First-principles data

ScGa2AlO6 (Cm); r2SCAN+D3(BJ)-ATM; volume: 10.7 Å³/atom
HfSi2N4 (Pm); MACE-MPA-0+D3(BJ) (machine-learned potential); volume: 12.1 Å³/atom
W2Mo2S2Te5Se (Pm); PBE+D3(BJ); volume: 22.1 Å³/atom
Cd1 Mg1 O8 Zn6 (Imm2); PBE; volume: 13.5 Å³/atom
Ga1 In1 Se2 (P3m1); PBE+D3; volume: 27.7 Å³/atom
HfCo2Si (P4/mmm); PBEsol; volume: 12.6 Å³/atom
Cr1 O4 Re1 (P-43m); PET-OMat-S (machine-learned potential); volume: 14.7 Å³/atom; vs experiment: Cr1 O4 Re1 (C2/m): volume = 10.23 Å³/atom (diffraction)
Ta2O5 (Pmmn); MACE-MPA-0 (machine-learned potential) (remark: doubtful); volume: 14.2 Å³/atom; vs experiment: Ta2O5 (Pmmm): volume = 12.73 Å³/atom (diffraction)
In9 K1 Ni2 (P6/mmm); PBE; volume: 25.1 Å³/atom; vs experiment: volume = 23.64 Å³/atom (293 K, diffraction)
B3 Ca2 Li1 Mg2 N6 (Fmmm); PET-OMat-S (machine-learned potential); volume: 11.5 Å³/atom
Cl1 F1 Li2 (P4/mmm); LDA; volume: 11.9 Å³/atom
Al3 As4 Ga3 P2 (Cm); GFN1-xTB (tight binding); volume: 22.4 Å³/atom
Au1 Co3 (Pm-3m); PBEsol; volume: 12.1 Å³/atom
Cs2 F6 Fe1 Tl1 (Fm-3m); MACE-MPA-0 (machine-learned potential); volume: 20.7 Å³/atom
InP (Cmc21); PET-OMat-S (machine-learned potential); volume: 26.4 Å³/atom; vs experiment: InP (F-43m): volume = 25.41 Å³/atom (diffraction)
Cd2SSe (P4/mmm); PBEsol; volume: 21.1 Å³/atom
Al2 Cd1 O2 S2 (Imma); PBEsol; volume: 14.2 Å³/atom
B4 La1 Lu1 Rh6 (P6/mmm); PBE; volume: 13.5 Å³/atom
hcp Sr (P63/mmc); LDA; volume: 46.2 Å³/atom; vs experiment: Sr (Fm-3m): volume = 56.32 Å³/atom (diffraction)
Al1 Bi2 Mn1 O6 (R3); PET-OMat-S (machine-learned potential); volume: 12.1 Å³/atom
CoNiSnSi (P4mm); PET-OMat-S (machine-learned potential); volume: 14.1 Å³/atom
3R-WS2 (R3m); rev-vdW-DF2; volume: 18.1 Å³/atom; vs experiment: volume = 17.74 Å³/atom (diffraction)
2H-tungsten ditelluride; rev-vdW-DF2; volume: 25.5 Å³/atom
Cu3 Ni1 (Pmmm); EAM (force field); volume: 11.7 Å³/atom
Hg3 Mg1 O2 S2 (P3m1); PBEsol; volume: 19.8 Å³/atom
Ca1 Cd1 F4 (Pmmn); PBEsol+D3; volume: 13.2 Å³/atom
Ga1 Zr2 (I4/mcm); PET-OMAD-S (machine-learned potential); volume: 19.7 Å³/atom; vs experiment: volume = 20.39 Å³/atom (diffraction)
Fe1 Mn1 Ni2 (I-4m2); PBE; volume: 11.8 Å³/atom
Hf1 Pt1 Si2 (Pmn2_1); PBE; volume: 15.7 Å³/atom
Pt2 S6 Sn1 (P-31m); PBE+D3(BJ); volume: 20.1 Å³/atom
Br4 Cd3 F2 (I4/mmm); r2SCAN; volume: 30.1 Å³/atom
C1 Ge1 Sn2 (P-4m2); PBEsol; volume: 21.6 Å³/atom